Calculations on K2NbO3F (I4mm) with r2SCAN+rVV10 yield a mean atomic volume of 15.1 A^3/atom.
Calculations on LuCl3 (C2/m) with r2SCAN+rVV10 yield a mean atomic volume of 28.2 A^3/atom.
When YF3 (Pnma) is measured, the volume is 11.96 Å³/atom (diffraction). With DFT (r2SCAN), we obtain for YF3 (R-3c) a mean atomic volume of 20.6 A^3/atom.
Experimentally, CsAu3S2 (P-3m1) has a volume of 28.11 Å³/atom (diffraction). With r2SCAN+rVV10, we obtain for CsAu3S2 (P-3m1) a mean atomic volume of 27.8 A^3/atom.
Calculations on LiVWO6 (R3) with r2SCAN+rVV10 yield a mean atomic volume of 10.7 A^3/atom.
Calculations on SiAsH (P3m1) with HSE06+D3 yield a mean atomic volume of 18.1 A^3/atom.
Calculations on ReSn2P2 (P-6m2) with DFT (PBEsol) yield a mean atomic volume of 20.5 A^3/atom.
Experiment gives CaAs (P-62m) a volume of 26.39 Å³/atom (diffraction). With DFT (PBEsol), we obtain for CaAs (P-62m) a mean atomic volume of 25.5 A^3/atom.